{"formula": "Ba2As", "sg": "Cmce", "experiment": "Ba2As (I4/mmm): volume = 38.07 Å³/atom (diffraction)", "xc": "r2SCAN+rVV10", "volume [Å³/atom]": 51.5}
{"formula": "CaBi₂Se₄", "sg": "R3̄m", "case": "free holes", "xc": "r2SCAN+SOC", "remark": "The undoped crystal's own electrons and holes change the coefficient by 10 μV/K or more up to 10¹⁸ per cm³ at 600 K and up to 10¹⁹ at 900 K, and the second set's often at heavier doping and lower temperature too. Those values, of which some even have their sign reversed, hang on the gap, and on giving electrons and holes the same relaxation time. r2SCAN usually makes a gap too narrow. HSE06 gives these bands a gap of 0.58 eV", "highest power factor over relaxation time (600 K) [×10¹⁰ W/(m K² s)]": 6.9, "highest power factor over relaxation time (900 K) [×10¹⁰ W/(m K² s)]": 13}
{"formula": "maricite-type AgMgVO₄", "case": "neutral vanadium vacancy, V-rich", "xc": "r2SCAN meta-GGA", "remark": "ends as another defect, in which one Ag atom has left its own site and ends 0.9 Å from the empty one", "formation energy [eV]": 11.56}
{"formula": "ScSnSe3", "sg": "Cmc21", "case": "electrons", "xc": "HSE06+SOC", "Seebeck coefficient at 300 K (doping 1e+21 per cm³) [μV/K]": 4}
{"formula": "Nb5Mn4Fe", "sg": "P4/mmm", "xc": "r2SCAN+SOC", "magnetic anisotropy constant [MJ/m³]": 0.17, "magnetic anisotropy energy [meV per magnetic atom]": 0.16}
{"formula": "LiTl₂AuTe₂", "sg": "Ibam", "xc": "r2SCAN+rVV10", "field gradient's asymmetry (Li)": 0.20}
{"formula": "ZnGa₂O₄(100) [Fd3̄m] with a NbRh₃(100) [Pm3̄m] overlayer", "xc": "r2SCAN+rVV10", "remark": "this method failed a lab check: work of separation", "work of separation [J/m²]": 2.77}
{"formula": "CeAuCd", "sg": "P6̄2m", "xc": "r2SCAN meta-GGA", "lowest plasmon [eV]": 8.87}
{"formula": "Bi₆SeO₁₂", "sg": "R3̄", "case": "interstitial O, in equilibrium with the phases into which the crystal would decompose", "xc": "r2SCAN with HSE06 band edges", "formation energy with Fermi level at valence band top (charge +2) [eV]": -0.14}
{"formula": "LaCoHf2N4", "sg": "Cmcm", "xc": "r2SCAN+SOC", "magnetic anisotropy constant [MJ/m³]": 0.58, "magnetic anisotropy energy [meV per magnetic atom]": 0.36, "magnetic anisotropy field [T]": 6.1, "magnetic hardness parameter": 3.60, "bound on the energy product [kJ/m³]": 11}
{"formula": "Sr4AuBi2Sb2", "sg": "C2/m", "case": "197Au Mössbauer spectrum", "xc": "r2SCAN+rVV10", "quadrupole splitting (Au) [mm/s]": -6.34, "field gradient Vzz (Au) [×10²¹ V/m²]": -59.5, "field gradient's asymmetry (Au)": 0.18}
{"formula": "W2FeIr9", "sg": "P4/mmm", "xc": "r2SCAN+SOC", "orbital moments (spins along a, Fe) [μB]": 0.078, "orbital moments (spins along c, Fe) [μB]": 0.095}